Task: estimate the PBEsol result for tetragonal HfSnO<sub>4</sub> (I4<sub>1</sub>/a).
Answer: m<sub>e</sub>* 0.38 m_e

Q: What does r2SCAN give for Au3In4Sn2 (P-3m1) (P-3m1 order with 33% unlike pairs) (remark: doubtful)?
A: The energy relative to the P3m1 ordering is 2.512 meV/atom.

Task: estimate the PBEsol result for tetragonal SnTiCa<sub>2</sub>O<sub>6</sub> (P4mm) (remark: doubtful).
Answer: m<sub>e</sub>* 0.68 m_e

Q: What does PBE give for monoclinic LuAlLa<sub>2</sub>O<sub>6</sub> (Pm)?
A: The m<sub>e</sub>* is 0.53 m_e.

Task: estimate the LDA result for trigonal cesium hexafluorotitanate(IV) (P-3m1).
Answer: cell volume per atom 16.7 Å^3/atom
As measured, it has a volume of 18.59 Å³/atom (295 K, diffraction).

Q: What does SevenNet-l3i5 (machine-learned potential) give for orthorhombic NbTa<sub>2</sub>Si<sub>6</sub> (C222) (biaxial ε<sub>∥</sub> = -1%, (001) plane)?
A: The cell volume per atom is 14.5 Å^3/atom.

Task: estimate the vdW-DF-cx result for LaFeSi (P4/nmm).
Answer: lowest Γ-point phonon frequency excluding acoustic modes (imaginary reported as negative) 93.57 cm^-1

Task: estimate the LDA (VWN) result for rock-salt AgF (Fm-3m).
Answer: near-Fermi-level density of states (DOS, window half-width ≈ 0.2 eV) 0.649 states/eV per atom and Fermi-surface average of v<sub>F</sub> 1.872 10⁵ m/s

Task: estimate the PBEsol result for hexagonal manganese monoantimonide (P6<sub>3</sub>/mmc) (Pnma symmetry before optimization).
Answer: heat of formation 0.00 eV/atom
Measurements on it find a formation enthalpy of -27.2 kJ/mol (hexagonal, 298 K).

Q: What does GLLB-SC give for cubic trihafnium tetranitride?
A: The m<sub>e</sub>* is 0.41 m_e.

Q: What does LDA give for hexagonal H<sub>4</sub>AsF (P6<sub>3</sub>mc)?
A: The m<sub>e</sub>* is 0.53 m_e.

Task: estimate the LDA result for a sheet of Bi2Se2Te.
Answer: electron affinity 4.99 eV

Q: What does PBE+U give for hexagonal NiEuAs (P6<sub>3</sub>/mmc)?
A: The heat of formation is -0.81 eV/atom.

Task: estimate the PBEsol result for NiAs-type CrSb (P63/mmc) (spins ferromagnetic).
Answer: near-Fermi-level density of states (DOS, window half-width ≈ 0.4 eV) 0.588 states/eV per atom, degree of spin polarisation around E<sub>F</sub> 32.70 % and largest local spin magnetic moment μ<sub>spin</sub> 2.799 μ_B
When CrSb (B8_1 (NiAs type), P63/mmc) is measured, the ordered moment is 2.7 μB (for Cr, given as 2S, below Neel point, neutron diffraction).

Q: What does PBEsol give for cubic lutetium disilicate (Fd-3m)?
A: The m<sub>e</sub>* is 1.12 m_e.

Task: estimate the HSE06@PBE result for Mg5Cd3S8 (P222) (-1% uniaxial strain along [100]).
Answer: calculated E<sub>gap</sub> 3.43 eV